When full-Heusler TiFe2Sn is calculated with DFT-PBEsol, the mean atomic volume is 13.3 Å^3/atom. Experimentally, it has a volume of 14.01 Å³/atom (diffraction). When orthorhombic Ag2 Ge1 S4 Sr1 (Pmn21, orthorhombic) (-1.5% biaxial strain in the (100) plane) is calculated with DFT-HSE06, the mean atomic volume is 24.3 Å^3/atom. We ran DFT (LDA) on monoclinic F6 N1 O2 P1 (C2/m, monoclinic) (at 1 GPa) and found that its mean atomic volume is 9.6 Å^3/atom. We ran r2SCAN+rVV10 on tetragonal C4 Ca1 Co4 Sr1 (I422, tetragonal) and found that its mean atomic volume is 14.9 Å^3/atom. We ran DFT (LDA) on ScOI (C2/m) and found that its mean atomic volume is 21.2 Å^3/atom. We ran SG4 on orthorhombic In1 Pd2 Sb1 Ti2 (Ama2, orthorhombic) (at 2.5 GPa) and found that its mean atomic volume is 18.9 Å^3/atom. We ran DFT-r2SCAN on triclinic Ba2 H1 I1 O1 (P-1, triclinic) (P-1 order with 43% unlike pairs) and found that its mean atomic volume is 29.6 Å^3/atom. We ran r2SCAN+D3(BJ) on rhombohedral As2 S1 Se2 (R-3m, rhombohedral) (at 4 GPa) and found that its mean atomic volume is 20.3 Å^3/atom.